Calculated properties

Crystal, Symmetry, Case, Method, Remark, Volume [Å³/atom], experiment
In2As4N3Sb3, P3m1, -, rVV10, -, 22.1, -
face-centered cubic cobalt, -, -2.4% biaxial strain parallel to (001), EAM (force field), -, 11.1, unstrained Co (Fm-3m): volume 11.17 Å³/atom (diffraction)
HfMo2WN2, P4mm, -, PW91, -, 12.7, -
Na6ZnSb2, C2/m, -, PBEsol, -, 27.7, -
Eu3Pt7B2, R-3m, -, PBE+U, -, 17.6, "volume 16.95 Å³/atom (293 K, diffraction)"
VO2, Pnma, -, PET-OMat-S (machine-learned potential), doubtful: it relaxed to a cell whose proportions differ from the given one's by over 8%, 16.5, VO2 (P21/c): volume 9.79 Å³/atom (diffraction)
Ga3AlP3As, Cm, +2% biaxial strain in the (001) plane, PBE, -, 22.1, -
AuGaSeTe, R3m, -0.5% biaxial strain parallel to (0001), PBEsol, -, 27.0, -